DFT results

| Formula | Symmetry | System | Theory | Result | measured |
|---|---|---|---|---|---|
| V5Se2 | I4/mmm, no. 139 | - | r²SCAN+D3(BJ) | lattice parameter along the a axis 3.108 Å; unit cell dimension c 21.96 Å; density ρ 6.458 g cm⁻³; mean nearest-neighbour distance 2.546 Å; shortest Se–neighbor distance in the first coordination shell 2.497 Å; longest Se–neighbour distance in the first coordination sphere 2.628 Å | - |
| PdNi3B2 | Fmm2, no. 42 | - | r2SCAN | lattice parameter along the a axis 4.391 Å; lattice constant b 7.211 Å; unit cell dimension c 7.123 Å; density ρ 8.957 g cm⁻³; mean nearest-neighbour distance 2.143 Å; shortest Ni–neighbor distance in the first coordination shell 2.121 Å | - |
| Sr4RhAg3 | R-3m, no. 166 | - | r2SCAN | lattice parameter along the a axis 5.406 Å; unit cell dimension c 26.35 Å; density ρ 5.803 g cm⁻³; mean nearest-neighbour distance 3.200 Å | - |
| Ti5In11 | P4mm, no. 99 | - | r2SCAN | lattice parameter along the a axis 4.251 Å; unit cell dimension c 18.15 Å; density ρ 7.606 g cm⁻³; mean nearest-neighbour distance 2.974 Å | - |
| SrPdSb | P63/mmc, no. 194 | - | PBEsol | lattice parameter along the a axis 4.509 Å; unit cell dimension c 8.999 Å; density ρ 6.619 g cm⁻³; mean nearest-neighbour distance 2.882 Å | - |
| B19 TiPd | Pmma, no. 51 | - | r2SCAN | lattice parameter along the a axis 4.568 Å; lattice constant b 2.782 Å; unit cell dimension c 4.872 Å; density ρ 8.275 g cm⁻³; mean nearest-neighbour distance 2.727 Å | a = 4.55 Å (powder, X-ray diffraction, on the paper's own axes) |
| ordered Hg0.25Mg0.5Zn0.25Te | Pmm2, no. 25 | - | HSE06 | lattice parameter along the a axis 4.527 Å; lattice constant b 9.061 Å; unit cell dimension c 6.407 Å; density ρ 5.213 g cm⁻³; mean nearest-neighbour distance 2.736 Å | - |
| PtTa2S4Se2 | C2/m | at 3 GPa | r²SCAN+D3(BJ) | lattice parameter along the a axis 11.69 Å; lattice constant b 3.273 Å; unit cell dimension c 9.763 Å; density ρ 8.178 g cm⁻³; mean nearest-neighbour distance 2.412 Å; shortest Ta–neighbor distance in the first coordination shell 2.463 Å | - |
| Ti2VMoC4 | C2/m | - | r2SCAN | lattice parameter along the a axis 10.10 Å; lattice constant b 3.022 Å; unit cell dimension c 5.233 Å; density ρ 6.136 g cm⁻³; mean nearest-neighbour distance 2.120 Å; angle between the a and c axes of the conventional cell 99.98 deg | - |
| Na6CdSn2 | C2/m | - | r2SCAN | lattice parameter along the a axis 10.25 Å; lattice constant b 5.457 Å; unit cell dimension c 9.352 Å; density ρ 3.117 g cm⁻³; mean nearest-neighbour distance 3.041 Å; angle between the a and c axes of the conventional cell 96.64 deg | - |
| W2VSnS8 | Imm2, no. 44 | -1.5% equibiaxial strain in (010) | r²SCAN+D3(BJ) | lattice parameter along the a axis 3.217 Å; lattice constant b 24.65 Å; unit cell dimension c 5.612 Å; density ρ 5.923 g cm⁻³; mean nearest-neighbour distance 2.407 Å; shortest S–neighbor distance in the first coordination shell 2.366 Å | - |
| Ba3Y4O9 | R3 | - | PBEsol | lattice parameter along the a axis 6.046 Å; unit cell dimension c 25.28 Å; density ρ 5.674 g cm⁻³; mean nearest-neighbour distance 2.293 Å; shortest O–neighbor distance in the first coordination shell 2.194 Å; longest O–neighbour distance in the first coordination sphere 2.423 Å | a = 6.11, c = 25.187 Å (293 K, X-ray and neutron powder diffraction) |
| MgScInAl | Pmmm, no. 47 | - | r2SCAN | lattice parameter along the a axis 4.268 Å; lattice constant b 4.319 Å; unit cell dimension c 4.376 Å; density ρ 4.345 g cm⁻³; mean nearest-neighbour distance 3.036 Å | - |
| Ti5Co2 | C2/c, no. 15 | - | r2SCAN | lattice parameter along the a axis 13.65 Å; lattice constant b 5.575 Å; unit cell dimension c 5.619 Å; density ρ 5.556 g cm⁻³; mean nearest-neighbour distance 2.329 Å; angle between the a and c axes of the conventional cell 92.98 deg | - |
| CsRbK4Br6 | C2/m, no. 12 | - | HSE06 | lattice parameter along the a axis 25.17 Å; lattice constant b 4.825 Å; unit cell dimension c 8.366 Å; density ρ 2.960 g cm⁻³; mean nearest-neighbour distance 3.373 Å; angle between the a and c axes of the conventional cell 109.4 deg | - |
| VRh8 | I4/mmm, no. 139 | - | r2SCAN | lattice parameter along the a axis 8.050 Å; unit cell dimension c 3.779 Å; density ρ 11.86 g cm⁻³; mean nearest-neighbour distance 2.633 Å | - |
| PtPdSi2 | P21/m, no. 11 | -3% equibiaxial strain in (100) | r2SCAN | lattice parameter along the a axis 5.767 Å; lattice constant b 3.454 Å; unit cell dimension c 5.844 Å; density ρ 10.21 g cm⁻³; mean nearest-neighbour distance 2.420 Å; shortest Pd–neighbor distance in the first coordination shell 2.433 Å | - |
| ordered In0.625Ga0.375Te0.5Se0.5 | P3m1, no. 156 | -0.5% equibiaxial strain in (0001) | HSE06+D3 | lattice parameter along the a axis 4.048 Å; unit cell dimension c 34.87 Å; density ρ 5.402 g cm⁻³; mean nearest-neighbour distance 2.651 Å; shortest Ga–neighbor distance in the first coordination shell 2.554 Å; longest Ga–neighbour distance in the first coordination sphere 2.660 Å | - |
| Ti3Ga3Al2 | Pmmm, no. 47 | - | r2SCAN | lattice parameter along the a axis 3.852 Å; lattice constant b 4.019 Å; unit cell dimension c 8.044 Å; density ρ 5.423 g cm⁻³; mean nearest-neighbour distance 2.715 Å | - |
| C12H4I4O2S4 | P-1, no. 2 | - | r²SCAN+D3(BJ) | lattice parameter along the a axis 6.902 Å; lattice constant b 7.513 Å; unit cell dimension c 9.765 Å; density ρ 3.092 g cm⁻³; mean nearest-neighbour distance 1.426 Å; shortest S–neighbor distance in the first coordination shell 1.720 Å | a = 7.1, b = 7.729, c = 9.751 Å (single crystal, 300 K, synchrotron single-crystal X-ray diffraction, on the paper's own axes) |
| C11H7N | P21, no. 4 | P = 6 GPa | HSE06+D3 | lattice parameter along the a axis 3.472 Å; lattice constant b 12.74 Å; unit cell dimension c 6.898 Å; density ρ 1.686 g cm⁻³; mean nearest-neighbour distance 1.135 Å; shortest N–neighbor distance in the first coordination shell 1.155 Å | - |
| dysprosium oxyfluoride | R-3m, no. 166 | - | PBEsol | lattice parameter along the a axis 3.786 Å; unit cell dimension c 18.90 Å; density ρ 8.387 g cm⁻³; mean nearest-neighbour distance 2.304 Å | a = 3.819, c = 19.04 Å (rhombohedral, hexagonal axes); DyOF (phase not stated): density = 8.18 g/cm³ |
| Zr3Ga4 | Immm, no. 71 | - | r2SCAN | lattice parameter along the a axis 3.822 Å; lattice constant b 3.910 Å; unit cell dimension c 17.46 Å; density ρ 7.035 g cm⁻³; mean nearest-neighbour distance 2.588 Å; shortest Zr–neighbor distance in the first coordination shell 2.798 Å | - |
| CsGaSe2 | C2/c, no. 15 | - | r2SCAN | lattice parameter along the a axis 7.756 Å; lattice constant b 12.69 Å; unit cell dimension c 6.197 Å; density ρ 4.281 g cm⁻³; mean nearest-neighbour distance 2.768 Å; angle between the a and c axes of the conventional cell 113.5 deg | a = 7.651, b = 12.552, c = 6.17 Å (295 K, powder X-ray diffraction, on the paper's own axes) |
| Co2NiCu | P21/m, no. 11 | -3% uniaxial strain parallel to [100] | PBEsol | lattice parameter along the a axis 4.161 Å; lattice constant b 2.497 Å; unit cell dimension c 8.234 Å; density ρ 9.499 g cm⁻³; mean nearest-neighbour distance 2.406 Å; shortest Co–neighbor distance in the first coordination shell 2.389 Å | - |
| C20H16 | P-1, no. 2 | P = 1.5 GPa | HSE06+D3 | lattice parameter along the a axis 7.362 Å; lattice constant b 7.484 Å; unit cell dimension c 11.94 Å; density ρ 1.416 g cm⁻³; mean nearest-neighbour distance 1.141 Å; shortest C–neighbor distance in the first coordination shell 1.063 Å | C20H16 (P-1): a = 7.632, b = 7.818, c = 12.445 Å (single crystal, 143 K, single-crystal X-ray diffraction, on the paper's own axes) |
| Fe4Pt6CoNi | P4/mmm, no. 123 | P = 2 GPa | PBEsol | lattice parameter along the a axis 2.671 Å; unit cell dimension c 44.16 Å; density ρ 15.93 g cm⁻³; mean nearest-neighbour distance 2.631 Å; shortest Ni–neighbor distance in the first coordination shell 2.620 Å; longest Ni–neighbour distance in the first coordination sphere 2.671 Å | - |
| BeAs2 | C2/c | -1.6% biaxial strain in the (001) plane | HSE06 | lattice parameter along the a axis 10.48 Å; lattice constant b 10.48 Å; unit cell dimension c 8.428 Å; density ρ 4.796 g cm⁻³; mean nearest-neighbour distance 2.212 Å; shortest As–neighbor distance in the first coordination shell 2.188 Å | - |
| NiCo2Ge2 | P4/mbm, no. 127 | P = 10 GPa | r2SCAN | lattice parameter along the a axis 6.558 Å; unit cell dimension c 2.649 Å; density ρ 9.379 g cm⁻³; mean nearest-neighbour distance 2.329 Å; shortest Co–neighbor distance in the first coordination shell 2.293 Å; longest Co–neighbour distance in the first coordination sphere 2.857 Å | - |
| La3SnN2 | I4/mmm | at 3 GPa | r2SCAN | lattice parameter along the a axis 4.846 Å; unit cell dimension c 12.16 Å; density ρ 6.552 g cm⁻³; mean nearest-neighbour distance 2.598 Å; shortest Sn–neighbor distance in the first coordination shell 3.427 Å; longest Sn–neighbour distance in the first coordination sphere 4.172 Å | - |
| hexagonal barium fluoride | - | P = 12 GPa | r2SCAN | lattice parameter along the a axis 4.281 Å; unit cell dimension c 5.530 Å; density ρ 6.634 g cm⁻³; mean nearest-neighbour distance 2.569 Å; shortest Ba–neighbor distance in the first coordination shell 2.472 Å; longest Ba–neighbour distance in the first coordination sphere 2.472 Å | BaF2 (Fm-3m) at ambient pressure: density = 4.9 g/cm³ (single crystal, Ce-activated) |
| NbMoS4 | R3m, no. 160 | P = 1.5 GPa | r²SCAN+D3(BJ) | lattice parameter along the a axis 3.238 Å; unit cell dimension c 35.44 Å; density ρ 4.910 g cm⁻³; mean nearest-neighbour distance 2.429 Å; shortest S–neighbor distance in the first coordination shell 2.411 Å; longest S–neighbour distance in the first coordination sphere 2.448 Å | - |